[HSE06] hexagonal BrLi10N3 (P-6m2, no. 187): lattice parameter a = 7.332 Å, cell length c = 3.834 Å [measured: a = 7.416, c = 3.865 Å (powder X-ray diffraction)]
[r2SCAN] hexagonal Ir3Ru (P-6m2, no. 187), substitutional Pt on the Ir site (next to 12 Ir), on 1 of 27 sublattice sites: lattice parameter a = 2.725 Å, cell length c = 8.760 Å, average bond length at the dopant site (12 nearest neighbors) = 2.749 Å, relative change in volume per atom = 0.231 %
[r2SCAN] triclinic Cd7Se3Te4 (P1, no. 1): lattice parameter a = 4.520 Å, b = 7.808 Å, cell length c = 13.47 Å
[r2SCAN] cubic NZn3Zr3 (Fd-3m, no. 227), substitutional P on the N site, on 1 of 4 sublattice sites: lattice parameter a = 12.25 Å, average bond length at the dopant site (6 nearest neighbors) = 2.468 Å, relative change in volume per atom = 4.178 %
[r2SCAN] Y3Fe4Si4 (I-43m): lattice parameter a = 7.076 Å
[r2SCAN] tetragonal CsHgLiSe2 (I-4m2, no. 119): lattice parameter a = 4.412 Å, cell length c = 14.80 Å
[HSE06] tetragonal BrSbSr2 (I41/amd, no. 141): lattice parameter a = 6.550 Å, cell length c = 13.74 Å, calculated density = 4.248 g/cc, mean nearest-neighbor separation = 3.250 Å, min. internuclear distance = 3.239 Å
[r2SCAN] orthorhombic Hg3Se2Te4Zn3 (Pmm2, no. 25): lattice parameter a = 4.369 Å, b = 4.384 Å, cell length c = 18.63 Å
[PBEsol] orthorhombic Fe3GaNi4 (Fmmm, no. 69): lattice parameter a = 5.001 Å, b = 5.002 Å, cell length c = 14.07 Å, calculated density = 8.909 g/cc, mean nearest-neighbor separation = 2.471 Å, Ga–neighbour distance averaged over the 12 closest atoms = 2.505 Å
[r2SCAN] orthorhombic Co2MnSn3 (Cmmm, no. 65): lattice parameter a = 5.515 Å, b = 8.855 Å, cell length c = 4.366 Å, calculated density = 8.239 g/cc, mean nearest-neighbor separation = 2.624 Å, Mn–neighbour distance averaged over the 10 closest atoms = 2.676 Å
[PBEsol] Ti2Pd2In, (100) film, about 11 Å thick (on the ordered crystal's own axes): lattice parameter a = 3.098 Å, b = 7.316 Å, mean nearest-neighbor separation = 2.642 Å, thickness between the outermost atoms = 9.242 Å
[r2SCAN] NiZn2O4 (Imma), Cd substituting for Zn (6-fold site), 1 in 8: lattice parameter a = 5.815 Å, b = 5.815 Å, cell length c = 8.604 Å, average bond length at the dopant site (6 nearest neighbors) = 2.203 Å, relative change in volume per atom = 2.812 %
[r2SCAN] orthorhombic BCa2FN2 (Pnma, no. 62): lattice parameter a = 9.153 Å, b = 3.649 Å, cell length c = 9.945 Å, calculated density = 2.759 g/cc, mean nearest-neighbor separation = 1.839 Å, min. internuclear distance = 1.323 Å [measured: a = 9.182 Å (single crystal, single-crystal diffraction, on the paper's own axes), density 2.745 g/cm³ (orthorhombic, from X-ray cell)]
[r2SCAN+D3(BJ)] NbS3-I (P-1): lattice parameter a = 4.982 Å, b = 6.742 Å, cell length c = 9.144 Å [measured: a = 4.963, b = 6.73, c = 9.144 Å (single crystal, single-crystal X-ray diffraction, on the paper's own axes)]
[r2SCAN+rVV10] tetragonal Hf3Te2 (I4/mmm, no. 139), substitutional B on the Te site, 10% B doping: lattice parameter a = 3.655 Å, cell length c = 18.19 Å, average bond length at the dopant site (5 nearest neighbors) = 2.377 Å, relative change in volume per atom = -1.920 %
[r2SCAN+D3(BJ)] orthorhombic AsInS3 (Pnma, no. 62): lattice parameter a = 9.501 Å, b = 3.676 Å, cell length c = 13.20 Å
[r2SCAN] hexagonal N4NbTa2V (P-6m2, no. 187), substitutional Fe on the vanadium site, on 1 of 4 sublattice sites: lattice parameter a = 2.914 Å, cell length c = 11.25 Å, average bond length at the dopant site (6 nearest neighbors) = 2.193 Å, relative change in volume per atom = 0.536 %
[r2SCAN] CuGaTe2 (Fdd2): lattice parameter a = 8.534 Å, b = 8.538 Å, cell length c = 12.01 Å, calculated density = 5.899 g/cc, mean nearest-neighbor separation = 2.589 Å, Ga–neighbour distance averaged over the 4 closest atoms = 2.648 Å [measured: CuGaTe2 (chalcopyrite, I-42d): density 5.95 g/cm³ (298 K)]
[r2SCAN] monoclinic MnPt5 (C2/m, no. 12) (remark: not the ground state): lattice parameter a = 4.796 Å, b = 8.402 Å, cell length c = 4.789 Å, calculated density = 18.82 g/cc, mean nearest-neighbor separation = 2.762 Å, ∠(a, c) of the conventional cell = 109.6 °
[r2SCAN] Mn2CoSn (F-43m) (remark: doubtful: the run may have ended in a false, metastable or unconverged electronic or spin state): lattice parameter a = 6.204 Å [measured: a = 6.059 Å (polycrystal, powder XRD)]
[r2SCAN] NbFeNiGa (I-4m2): lattice parameter a = 3.879 Å, cell length c = 6.857 Å
[r2SCAN] trigonal Al3La9O2 (P-3m1, no. 164): lattice parameter a = 7.142 Å, cell length c = 8.757 Å
[r2SCAN] monoclinic Pb7S3Se4 (Cm, no. 8), substitutional Te on the Se site (site 1 of 4), on 1 of 12 sublattice sites: lattice parameter a = 7.476 Å, b = 4.319 Å, cell length c = 24.80 Å, average bond length at the dopant site (6 nearest neighbors) = 3.185 Å, relative change in volume per atom = 0.808 %
[r2SCAN] palladium (Pd), substitutional Ag, on 1 of 27 sublattice sites: lattice parameter a = 3.918 Å, average bond length at the dopant site (12 nearest neighbors) = 2.776 Å, relative change in volume per atom = 0.501 %